{"formula": "Br₄OTlW", "sg": "P-1", "xc": "r2SCAN+rVV10", "a [Å]": 3.782, "b-axis lattice constant [Å]": 6.755, "lattice constant c [Å]": 7.774}
{"formula": "Cu₇In₆", "sg": "R-3m", "case": "Hg replacing In (16-fold site), 1/24 substitution", "xc": "r2SCAN", "a [Å]": 5.236, "lattice constant c [Å]": 27.08, "average of the 16 shortest interatomic distances from the doping site [Å]": 3.040, "change in average atomic volume [%]": -0.058}
{"formula": "CHf₈N₄", "sg": "R-3m", "case": "O replacing N (site 2 of 2), 1/8 substitution", "xc": "r2SCAN", "a [Å]": 6.406, "lattice constant c [Å]": 15.80, "average of the 6 shortest interatomic distances from the doping site [Å]": 2.283, "change in average atomic volume [%]": -0.082}
{"formula": "BiInPt₅", "sg": "P4/mmm", "case": "Sn replacing Bi, 1/4 substitution", "xc": "r2SCAN", "a [Å]": 4.014, "lattice constant c [Å]": 7.822, "average of the 8 shortest interatomic distances from the doping site [Å]": 2.742, "change in average atomic volume [%]": -0.955}
{"formula": "YAuSi", "sg": "Pnma", "xc": "PBEsol", "a [Å]": 7.035, "b-axis lattice constant [Å]": 4.225, "lattice constant c [Å]": 7.720}
{"formula": "Al₅CoFe₄", "sg": "P4/mmm", "case": "Mn replacing Co, 1/4 substitution", "xc": "PBEsol", "a [Å]": 2.852, "lattice constant c [Å]": 14.18, "average of the 8 shortest interatomic distances from the doping site [Å]": 2.516, "change in average atomic volume [%]": 0.610}
{"formula": "Au₂MnPd₉", "sg": "P4/mmm", "case": "Pt replacing Au, 1/8 substitution", "xc": "r2SCAN", "a [Å]": 3.931, "lattice constant c [Å]": 11.87, "average of the 12 shortest interatomic distances from the doping site [Å]": 2.779, "change in average atomic volume [%]": -0.264}
{"formula": "F₅SrW", "sg": "C2/c", "case": "O replacing F (site 3 of 3), 1/20 substitution", "xc": "r2SCAN", "a [Å]": 9.533, "b-axis lattice constant [Å]": 6.912, "lattice constant c [Å]": 7.982, "average distance from the dopant site to its nearest neighbor [Å]": 1.729, "change in average atomic volume [%]": 1.676}
{"formula": "Ag₂Bi₂O₂SSe", "sg": "P4mm", "case": "Sb replacing Bi (site 2 of 2), 1/8 substitution", "xc": "r2SCAN+D3(BJ)", "a [Å]": 3.936, "lattice constant c [Å]": 9.299, "average of the 4 shortest interatomic distances from the doping site [Å]": 2.165, "change in average atomic volume [%]": -0.549}
{"formula": "Ag₁₂In₃Sn", "sg": "Fmmm", "xc": "r2SCAN", "a [Å]": 8.344, "b-axis lattice constant [Å]": 8.344, "lattice constant c [Å]": 16.98}
{"formula": "GaPb₅STe₅", "sg": "P1", "case": "near configuration", "xc": "PBEsol", "a [Å]": 8.835, "b-axis lattice constant [Å]": 8.917, "lattice constant c [Å]": 11.70, "minimum distance between the two gallium atoms [Å]": 4.039}
{"formula": "AuIn₂Ni₃", "sg": "P-6m2", "xc": "r2SCAN", "a [Å]": 5.146, "lattice constant c [Å]": 4.328}
{"formula": "Cu₄MgTi", "sg": "F-43m", "xc": "r2SCAN", "a [Å]": 6.874}
{"formula": "CN₆Nb₆W", "sg": "Cm", "case": "O replacing N (site 3 of 6), 1/12 substitution", "xc": "r2SCAN", "a [Å]": 18.00, "b-axis lattice constant [Å]": 2.946, "lattice constant c [Å]": 5.861, "average of the 6 shortest interatomic distances from the doping site [Å]": 2.248, "change in average atomic volume [%]": 0.121}
{"formula": "Ag₂GaMg₆", "sg": "P-3m1", "xc": "r2SCAN", "a [Å]": 4.781, "lattice constant c [Å]": 8.838}
{"formula": "La₃PtRh₂Sn₃", "sg": "P31m", "xc": "r2SCAN", "a [Å]": 7.583, "lattice constant c [Å]": 4.206}
{"formula": "Cr₄HfMo", "sg": "F-43m", "case": "Zr replacing Hf, 1/4 substitution", "xc": "r2SCAN", "a [Å]": 6.915, "average of the 16 shortest interatomic distances from the doping site [Å]": 2.908, "change in average atomic volume [%]": 0.307}
{"formula": "Mo₅Nb₄", "sg": "I4/mmm", "xc": "r2SCAN", "a [Å]": 9.656, "lattice constant c [Å]": 3.199}
{"formula": "Na₂PtSe₂", "sg": "Cmc2₁", "xc": "r2SCAN", "a [Å]": 3.709, "b-axis lattice constant [Å]": 10.74, "lattice constant c [Å]": 11.31}
{"formula": "Ge₃Nb₃Sc₂", "sg": "Amm2", "case": "As replacing Ge (site 2 of 4), 1/12 substitution", "xc": "r2SCAN", "a [Å]": 5.411, "b-axis lattice constant [Å]": 13.65, "lattice constant c [Å]": 7.782, "average of the 11 shortest interatomic distances from the doping site [Å]": 2.879, "change in average atomic volume [%]": -0.055}
{"formula": "CaPRh", "sg": "P2₁3", "xc": "r2SCAN", "a [Å]": 6.167, "volumetric mass density [g/cm³]": 4.926, "⟨dNN⟩ [Å]": 2.507, "shortest interatomic distance [Å]": 2.247}
{"formula": "AgNCO", "sg": "R-3", "xc": "HSE06", "a [Å]": 16.11, "lattice constant c [Å]": 5.765, "experimental value": "a = 15.39, c = 5.713 Å (diffraction)"}
{"formula": "Bi₃IO₄", "sg": "P4/mmm", "xc": "HSE06", "a [Å]": 3.964, "lattice constant c [Å]": 9.746, "volumetric mass density [g/cm³]": 8.866, "⟨dNN⟩ [Å]": 2.450, "average distance from I to its 20 nearest neighbors [Å]": 3.828}
{"formula": "As₂GaIn₃N₂", "sg": "Cm", "xc": "r2SCAN", "a [Å]": 12.38, "b-axis lattice constant [Å]": 3.850, "lattice constant c [Å]": 6.744}